Computed values

Ti2FeIr2PdTl2 (No. 115)
functional: r2SCAN
remark: without LO-TO splitting
top zone-centre optical mode: 248 cm-1

Ir2Tl5 (No. 15)
functional: HSE06
E_f: 0.2 eV atom⁻¹

CdAu5Zn2 (I4/mmm)
functional: PBEsol
average volume per atom: 17 Å³/atom

Bi4SSeTe4 (Cm)
functional: LDA
calculated band gap Eg: 0.6 eV

Fe3MnPtNi7 (Pmmm)
functional: r2SCAN
average volume per atom: 12 Å³/atom

LaZr2Pd2 (No. 139)
functional: PBEsol
average volume per atom: 23 Å³/atom

MoNi5Al4 (No. 123)
functional: r2SCAN
average volume per atom: 12 Å³/atom

TaW3Se8 (Pmm2), -0.8% biaxial strain in the (010) plane
functional: r2SCAN+D3(BJ)
strain energy Es: 1.958 meV atom⁻¹
avg. in-plane stress (+ = tension): -1.902 GPa

UFe4C4 (I4/m)
functional: r2SCAN
remark: doubtful: the cell is unstable against strain in DFT
second-order elastic constant C44: 117.5 GPa
isotropic Poisson ratio (VRH): 0.302
polycrystalline longitudinal sound velocity: 5.976 km/s
polycrystalline transverse sound velocity: 3.180 km/s
Debye characteristic temperature from elastic data: 486.5 K

Fe5Al3 (Cmmm), -1.5% uniaxial strain along [001]
functional: PBEsol
power reflection coefficient at 589 nm: 57.62 %
index of refraction n for 589 nm light: 3.218
k (589 nm): 3.547
index of refraction n for 193 nm light: 1.825
k (193 nm): 1.978

TiGeO4 (No. 141), same cell size and shape as ZrGeO4
functional: rigid-ion Morse (force field)
G_Hill: 71.88 GPa
aggregate Young's modulus Y (VRH): 185.2 GPa
second-order elastic constant C11: 249.9 GPa
second-order elastic constant C12: 125.5 GPa
second-order elastic constant C13: 83.37 GPa
second-order elastic constant C33: 232.9 GPa

CF2OS (No. 14)
functional: rVV10
E_f: -1.1 eV atom⁻¹

Ca2C (No. 225)
functional: LDA
calculated smallest valence-to-conduction band gap at the same k-point: 0.221 eV

theta-Al2Cu (No. 140), +2.4% (100) biaxial strain
functional: HSE06
average volume per atom: 15 Å³/atom
observed: unstrained Al2Cu (I4/mcm): volume 14.96 Å³/atom (diffraction)

Cu2GaVS4 (No. 82)
functional: PBEsol
remark: doubtful: the gap is so narrow that the bands may be inverted
direction-averaged hole mass mh (harmonic mean): 1.116 m_0

VWGe4 (No. 12), -0.8% (100) biaxial strain
functional: PBEsol
density of states within about 0.2 eV of the Fermi energy: 0.373 states/eV per atom
strain energy Es: 2.293 meV atom⁻¹
avg. in-plane stress (+ = tension): -3.077 GPa